## TiCo2Sn (P4/mmm)
DFT (LDA) results
density of states within about 0.2 eV of the Fermi level: 0.944 states/eV per atom
mean Fermi velocity: 1.875 10⁵ m/s
spin polarisation near the Fermi level: -21.65 %
largest spin moment on one atom: 0.630 μB
expt.: TiCo2Sn (Fm-3m): ordered moment = 1.03 μB (for Co, Moment per Co)

## TaScP2 (P4/mmm, tetragonal), constrained to the ScZrP2 lattice
DFT-PBEsol results
computed band gap: 0.00 eV

## HgCd5S5Te (P3m1, trigonal), at 8 gigapascals
DFT-r2SCAN results
change in volume: -10.60 %

## AmOCl, two-dimensional (2D) nanosheet
DFT-PBEsol results
largest spin moment on one atom: 5.297 μB

## AgZn2GaS4 (Aem2)
MACE-MPA-0 (machine-learned potential) results
shear modulus (Hill average): 24.25 GPa
Young's modulus (Hill average): 64.70 GPa
highest zone-centre vibration of the computed cell: 344.6 cm⁻¹
energy relative to the I-42m order: 21.48 meV/atom
Poisson's ratio (Hill average): 0.334
longitudinal speed of sound in a polycrystal: 4.776 km/s

## TaIrNi2 (P4/mmm)
r2SCAN+rVV10 results
formation energy: -0.47 eV/atom

## AlMnGe (Pmmn, orthorhombic), ↑↑ spin arrangement
DFT-PBEsol results
magnetic moment: 0.57 μB/atom
expt.: AlMnGe (Cu2Sb type, P4/nmm): saturation moment per atom = 0.567 μB (spontaneous moment)

## ordered SnS0.5Se0.5 (R3m, rhombohedral)
DFT-HSE06 results
computed band gap: 0.59 eV

## Pt4Sr2Si3 (I-4m2, tetragonal), -2% (100) biaxial strain
DFT-r2SCAN results
volume: 19.2 Å³/atom

## Cu4NiPt5 (P4/mmm, tetragonal)
EAM (force field) results
remark: without LO-TO splitting
highest zone-center phonon: 244 cm-1

## AuBGeS4 (I-4, tetragonal)
PET-MAD-S 1.6 (machine-learned potential) results
elastic constant C44: 18.03 GPa
Poisson's ratio (Hill average): 0.358
longitudinal speed of sound in a polycrystal: 4.388 km/s
transverse speed of sound in a polycrystal: 2.066 km/s
elastic Debye temperature: 255.8 K

## CoTi3Zr3SeS (P-6, hexagonal)
DFT-PBEsol results
bulk modulus: 150 GPa